Calculated properties

| formula | space group | case | theory | result | experiment |
|---|---|---|---|---|---|
| ZrHf2Pb2O8 | C2/m, No. 12 | at 20 GPa | r²SCAN | lattice constant a 11.16 Å; lattice constant b 6.227 Å; lattice constant c 5.420 Å; density 9.333 g/cm³; mean distance to the nearest neighbour 2.069 Å; shortest distance from O to its first shell of neighbours 1.995 Å | - |
| Sn2Rb2O3 | R-3m, No. 166 | - | PBEsol | lattice constant a 6.114 Å; lattice constant c 14.87 Å; density 4.723 g/cm³; mean distance to the nearest neighbour 2.340 Å; shortest distance from O to its first shell of neighbours 2.056 Å; longest distance from O to its first shell of neighbours 2.056 Å | a = 6.086, c = 15.101 Å (diffraction) |